Simulation summary

crystal	space group	case	theory	remark	VBM depth below vacuum [eV]	experiment
antimony triiodide (SbI3)	-	two-dimensional (2D) nanosheet	DFT-PBE	-	6.24	-
3R-tungsten disulfide	R3m	two-dimensional (2D) nanosheet, thickness of 4 layers	HSE06@PBE	doubtful	5.10	WS2 (R3m): ionisation energy 5.74 eV (film, 1 layer)
SbAsO4	-	N substituting for O (site 3 of 3) in a sheet, 1 in 16	HSE06@PBE	-	7.39	-
SrAgSeF	P4/nmm	(100) surface, 10.5 Å film	HSE06@PBE	-	4.46	-
ordered In0.4Ga0.4Al0.2P(11-20) slab	R3m	4.0 Å thick film	DFT-PBEsol	-	5.60	-
YIn2GaN4	Cm	(010) surface, 3.6 Å film	r²SCAN+D3(BJ)	-	4.29	-
WMo2AlN4(010) slab	Cm	6.2 Å thick film	DFT-PBE	-	4.23	-
hafnium silicate (HfSiO4)	Cmmm	(010)-oriented surface, 9.8 Å thick film	DFT-PBEsol	-	6.80	-
wolframite indium tantalate(010) slab	P2/c	11.6 Å thick film	r²SCAN+rVV10	-	7.33	-
hexagonal cesium magnesium chloride(11-20) slab	-	7.5 Å thick film	DFT-PBE	-	6.78	-
ordered BiSbSe1.5Te1.5	-	two-dimensional (2D) nanosheet	DFT-PBEsol	doubtful	5.63	-
SnPtSe4	P2/c	two-dimensional (2D) nanosheet, thickness of 2 layers	DFT-HSE06	-	6.22	-
InBNAs(11-20) slab	R3m	3.5 Å thick film	DFT-PBEsol	-	5.17	-
indium monosulfide (InS)	P63/mmc	two-dimensional (2D) nanosheet, thickness of 3 layers	PBE+D3(BJ)	-	5.99	-
clausthalite (lead selenide)	-	(001)-oriented surface, 15.6 Å thick film	rSCAN	-	4.65	-
GaSe	-	sheet	DFT (LDA)	-	5.71	-